DFT results

Compound	Symmetry	Case	Method	Result	experiment
trigonal In<sub>3</sub>AlGa<sub>2</sub>N<sub>6</sub>	P31m, No. 157	uniaxial [0001] strain of -1.5%	PBE0@PBE	calculated minimum direct band gap 2.376 eV	-
rhombohedral CoPt<sub>2</sub>Cu<sub>2</sub>	R3m, No. 160	uniaxial [11-20] strain of -1.5%	DFT (PBEsol)	lattice parameter c 31.69 angstrom; crystal density 14.88 g/cm3; average nearest-neighbour interatomic distance 2.563 angstrom; minimum first-shell coordination distance d<sub>min</sub> of Pt 2.596 angstrom; longest Pt bond length in the first coordination shell 2.665 angstrom; mean transverse normal strain 0.457 %	-
SnGe4Te5	Cm	-	DFT (PBEsol)	ΔE<sub>f</sub> -0.13 eV/atom	-
orthorhombic RbVMnO<sub>6</sub>	Imma, No. 74	-	HSEsol	magnetic moment 0.11 Bohr magnetons per atom	-
trigonal ordered In<sub>0.75</sub>Ga<sub>0.25</sub>Se	P3m1, No. 156	under biaxial strain of -2% in the (0001) plane	PBE+D3(BJ)	average volume per atom 27.4 Å^3/atom	-
La3AgSiS7	P63	-1.5% uniaxial strain along [0001]	PET-OMat-S (machine-learned potential)	average volume per atom 23.1 Å^3/atom	unstrained La3AgSiS7 (P63): volume = 22.67 Å³/atom (293 K, diffraction)
monoclinic YSc<sub>2</sub>In<sub>2</sub>N<sub>5</sub>	Cm, No. 8	under biaxial strain of -3% in the (001) plane	DFT (PBE)	average volume per atom 12.4 Å^3/atom	-
tetragonal Ba<sub>3</sub>Zr<sub>2</sub>Te<sub>7</sub>	I4/mmm, No. 139	-	DFT-LDA	DOS within ~0.4 eV of E<sub>F</sub> 0.233 states/eV per atom	-
Co2Ni3Cu2	R3m	-1% biaxial strain in the (0001) plane	MACE-MPA-0 (machine-learned potential)	E<sub>strained</sub> − E<sub>unstrained</sub> 2.982 meV/atom; average in-plane stress (tensile positive) -4.384 GPa	-
V<sub>2</sub>O<sub>5</sub>	-	2D form, +3% uniaxial strain along the shortest lattice vector, other dimensions fixed	HSE06 hybrid DFT	E<sub>vac</sub> − E<sub>VBM</sub> 9.79 eV	-
CdI2-type HfS<sub>2</sub>	-	under +2.25% shear between [1-100] and [11-20]	HSE06 hybrid DFT	calculated minimum direct band gap 2.671 eV	-
monoclinic Li<sub>2</sub>MnO<sub>3</sub>	-	under an applied pressure of 6 GPa	MACE-MPA-0+D3(BJ) (machine-learned potential)	average volume per atom 8.1 Å^3/atom	Li2MnO3 (C2/m) at ambient pressure: volume = 8.32 Å³/atom (diffraction)